Simulation summary

HSE06 predicts that a (110)-oriented Ag<sub>4</sub>SnSb surface (space group #123) (thickness t = 7.8 Å) has a theoretical E<sub>gap</sub> of 0.00 eV.
r2SCANh gives Cs<sub>4</sub>KCuBi<sub>2</sub> (space group #166) a theoretical E<sub>gap</sub> of 0.89 eV.
LDA predicts that a slab cut parallel to the (001) plane of Ta<sub>2</sub>W (about 10 Å thick, with niobium in place of the outermost tantalum) has a theoretical E<sub>gap</sub> of 0.00 eV.
HISS gives a (001)-oriented Ca<sub>2</sub>BiF surface (space group #14) (thickness t = 10.3 Å) a theoretical E<sub>gap</sub> of 2.33 eV.
HSE06 gives a slab cut parallel to the (11-20) plane of YIr<sub>2</sub>O<sub>6</sub> (about 10 Å thick, orientation given in the ordered crystal's axes, with nitrogen in place of the outermost oxygen) a theoretical E<sub>gap</sub> of 0.00 eV.
HSE06 predicts that CuNiO<sub>2</sub> (space group #12) (remark: doubtful) has a theoretical E<sub>gap</sub> of 2.39 eV. When CuNiO2 (phase not stated) is measured, the band gap is 2.4 eV (sol-gel film, grain size 115 nm).
HSE06 gives Mg<sub>2</sub>ZnHgF<sub>4</sub> (space group #10) a theoretical E<sub>gap</sub> of 0.00 eV.
HSE06 gives a (100)-oriented InAl<sub>4</sub>PSb<sub>4</sub> surface (space group #82) (thickness t = 19.2 Å) a theoretical E<sub>gap</sub> of 1.09 eV.
r2SCAN+rVV10 gives a (110)-oriented WNi<sub>2</sub>Cu surface (space group #123) (thickness t = 5.6 Å) a theoretical E<sub>gap</sub> of 0.00 eV.
HSE06+D3 gives CdI2 (space group P-3m1) a theoretical E<sub>gap</sub> of 3.30 eV. In experiments on CdI2 (phase not stated), the band gap is 3.48 eV.
LDA predicts that a slab cut parallel to the (10-11) plane of IrRh<sub>2</sub>In<sub>4</sub> (about 8 Å thick, orientation given in the ordered crystal's axes, with aluminum in place of the outermost indium) has a theoretical E<sub>gap</sub> of 0.00 eV.
HSE06 predicts that the (100) surface of In4GaAs4Sb (space group I-4m2) (8.6 Å film) has a theoretical E<sub>gap</sub> of 1.18 eV.
HSE06 predicts that a (001)-oriented V<sub>10</sub>Mn surface (space group #12) (thickness t = 14.6 Å) has a theoretical E<sub>gap</sub> of 0.00 eV.
optB88-vdW gives a (100)-oriented BaZn<sub>2</sub>AsSb surface (space group #129) (thickness t = 7.3 Å) a theoretical E<sub>gap</sub> of 0.00 eV.
GW (G0W0@r2SCAN) gives Co<sub>2</sub>AsPS<sub>2</sub> (space group #6) (remark: doubtful) a theoretical E<sub>gap</sub> of 0.98 eV.
LDA predicts that PdPtSe<sub>2</sub>O<sub>6</sub> (space group #2) has a theoretical E<sub>gap</sub> of 0.95 eV.
PBEsol gives a (11-20)-oriented Co<sub>2</sub>AuCu<sub>3</sub>Sn<sub>6</sub> surface (space group #149) (thickness t = 10.6 Å) a theoretical E<sub>gap</sub> of 0.00 eV.
MVS predicts that ScAg4 (space group I4/m) has a theoretical E<sub>gap</sub> of 0.00 eV.
HISS gives a two-dimensional crystal of Ti<sub>2</sub>PSe<sub>2</sub> (space group #166) (1-layer) a theoretical E<sub>gap</sub> of 0.00 eV.
r²SCAN predicts that Ta<sub>2</sub>RuNi<sub>5</sub> (space group #65) has a theoretical E<sub>gap</sub> of 0.00 eV.
HSE06 gives VMo11 (space group Immm) a theoretical E<sub>gap</sub> of 0.00 eV.
HISS predicts that La<sub>4</sub>SbSe<sub>2</sub>S (space group #74) has a theoretical E<sub>gap</sub> of 0.00 eV.
HSEsol predicts that a (001)-oriented Ti<sub>5</sub>C<sub>4</sub>O surface (space group #71) (thickness t = 22.8 Å) has a theoretical E<sub>gap</sub> of 0.00 eV.
HSE03 gives a (100)-oriented GaTaO<sub>4</sub> surface (space group #12) (thickness t = 12.0 Å) a theoretical E<sub>gap</sub> of 2.99 eV. Measurements on bulk GaTaO4 (P2/c) find a band gap of 4.61 eV (powder, diffuse reflectance).
PBEsol predicts that a (010)-oriented AgZnGaTe<sub>3</sub> surface (space group #8) (thickness t = 10.8 Å) has a theoretical E<sub>gap</sub> of 1.29 eV.
LDA predicts that a (010)-oriented ordered Mg<sub>0.5</sub>Cd<sub>0.5</sub>S surface (space group #8) (thickness t = 8.1 Å) has a theoretical E<sub>gap</sub> of 2.42 eV.
r²SCAN gives ordered PbSe<sub>0.25</sub>S<sub>0.75</sub> (space group #65) a theoretical E<sub>gap</sub> of 0.63 eV.
HSE06 gives the (001) surface of RhPt2Bi4 (space group C2/m) (6.1 Å film) a theoretical E<sub>gap</sub> of 0.00 eV.
PBEsol predicts that a slab cut parallel to the (10-10) plane of Mo<sub>2</sub>GaC (about 8 Å thick, with indium in place of the outermost gallium) has a theoretical E<sub>gap</sub> of 0.00 eV.
LDA gives a sheet of HfSnSe4 (space group P21/m) (1 layer) a theoretical E<sub>gap</sub> of 0.63 eV.
HSE06 gives rock-salt GdP a theoretical E<sub>gap</sub> of 0.00 eV.
vdW-DF-cx gives GeSi7C2 (space group Cm) a theoretical E<sub>gap</sub> of 0.00 eV.